{"formula": "WMnCo2P2", "sg": "Pmn2_1", "xc": "PBEsol", "a-axis length [angstrom]": 3.542, "b-axis lattice constant [angstrom]": 5.792, "cell length c [angstrom]": 6.660, "calculated density [g cm⁻³]": 10.18, "avg. NN distance rNN [angstrom]": 2.259, "average distance between W and its 13 nearest neighbours [angstrom]": 2.652}
{"formula": "BiSb3Se4Te2", "sg": "Pm", "xc": "HSE06@PBE", "calculated electronic band gap [eV]": 0.60}
{"formula": "In2GaAs2Sb", "sg": "P3m1", "case": "(11-20) surface, 4.3 Å film", "xc": "PET-OMat-S (machine-learned potential)", "surface formation energy [J m-2]": 0.30}
{"formula": "SiO2", "sg": "Cc", "case": "(010) surface, 8.7 Å film", "xc": "HSE06@PBE", "conduction band minimum below the vacuum level [eV]": 4.26, "measured": "SiO2 (phase not stated): electron affinity 0.9 eV"}
{"formula": "ordered Ga0.5Al0.5N(010) surface", "sg": "Pmc2_1", "case": "film thickness 10.9 Å", "xc": "PBE", "E_vac − E_VBM [eV]": 5.81}
{"formula": "ZrTiN2", "sg": "Pmmn", "xc": "PBEsol", "remark": "doubtful: it includes the strain energy of another functional's geometry", "ΔEf [eV/atom]": -1.91}
{"formula": "cubic perovskite potassium magnesium trifluoride", "xc": "HSE06@PBE", "calculated largest gap near EF [eV]": 9.557, "calculated ε(lowest unoccupied) − ε(highest occupied) [eV]": 9.557}
{"formula": "ferroelectric sodium nitrite(010) surface", "case": "film thickness 5.4 Å", "xc": "PBEsol", "E_vac − E_VBM [eV]": 6.29}
{"formula": "ordered Zn0.5Cd0.5S", "sg": "P-4m2", "xc": "Stillinger-Weber (force field)", "energy of mixing ΔE_mix (reference states: CdS and ZnS, both in space group F-43m) [meV atom⁻¹]": 18.29}
{"formula": "Pb4SnSe5", "sg": "I4/mmm", "xc": "PBE", "remark": "without LO-TO splitting", "highest phonon wavenumber at q = 0 (without LO–TO splitting) [1/cm]": 140, "measured": "Pb0.8Sn0.2Se (alloy, Fm-3m): highest zone-centre phonon 49 cm⁻¹ (film, 300 K, infrared reflectance)"}
{"formula": "rock-salt yttrium mononitride(001) surface", "sg": "Fm-3m", "case": "film thickness 7.3 Å", "xc": "r2SCAN", "surface formation energy [J m-2]": 1.16}
{"formula": "NiAs-type chromium antimonide(10-10) surface", "sg": "P6_3/mmc", "case": "film thickness 6.7 Å", "xc": "AM05", "vacuum work function [eV]": 4.59}
{"formula": "α-sodium disulfide", "sg": "P-62m", "xc": "PBE", "a-axis length [angstrom]": 7.672, "cell length c [angstrom]": 5.383, "measured": "a = 7.629, c = 5.394 Å (α, Na2O2 type, X-ray diffraction)"}
{"formula": "La2SO6", "sg": "C2/c", "xc": "HSE06@PBE", "calculated electronic band gap [eV]": 7.65, "measured": "band gap 5.3 eV (monoclinic)"}
{"formula": "SbAsF6", "sg": "Pm", "case": "Ge_As, substitution level 1/4", "xc": "LDA", "total magnetic moment per cell [μB]": 1, "largest on-site spin moment [μB]": 0.372}
{"formula": "Si5C4Ge", "sg": "Cm", "case": "P substituting for Si (next to 3 C), 1 in 15", "xc": "r2SCAN", "electronic density of states near the Fermi level (within about 0.4 eV) [states/eV per atom]": 0.088}
{"formula": "Al3Ag(111) surface", "sg": "Pm-3m", "case": "film thickness 4.7 Å", "xc": "PBE", "remark": "doubtful: it includes the strain energy of another functional's geometry", "surface formation energy [J m-2]": 0.64}
{"formula": "GaAl2P3", "sg": "Imm2", "case": "(010) surface, 11.7 Å film", "xc": "PBE0@PBE", "calculated direct band gap [eV]": 3.215}
{"formula": "Zr2Nb3CN4", "sg": "Cm", "case": "V_N⁰ (site 3 of 4), supercell of 30 atoms", "xc": "vdW-DF2", "electronic density of states near the Fermi level (within about 0.4 eV) [states/eV per atom]": 0.360}
{"formula": "ordered InP0.5Sb0.5", "sg": "P-4m2", "xc": "r2SCAN", "calculated ε(lowest unoccupied) − ε(highest occupied) [eV]": 0.000}
{"formula": "ScAu3(0001) surface", "sg": "P6_3/mmc", "case": "film thickness 12.0 Å", "xc": "LDA", "remark": "doubtful: it includes the strain energy of another functional's geometry", "surface formation energy [J m-2]": 1.44}
{"formula": "Ti4C3N", "sg": "Pm-3m", "xc": "r²SCAN+rVV10", "ΔEf [eV/atom]": -1.34}
{"formula": "ScFeRh", "sg": "Imma", "xc": "PET-OMat-S (machine-learned potential)", "mean atomic volume [Å³/atom]": 15.5}
{"formula": "ordered InSb0.75P0.25", "sg": "P-43m", "xc": "PBE", "remark": "doubtful", "G_VRH [GPa]": 15.59, "Young's modulus (Voigt–Reuss–Hill average) [GPa]": 41.62, "elastic stiffness c11 [GPa]": 57.83, "elastic stiffness c12 [GPa]": 34.27, "elastic stiffness c44 [GPa]": 18.80, "highest zone-center phonon frequency of the computed cell [1/cm]": 257.8}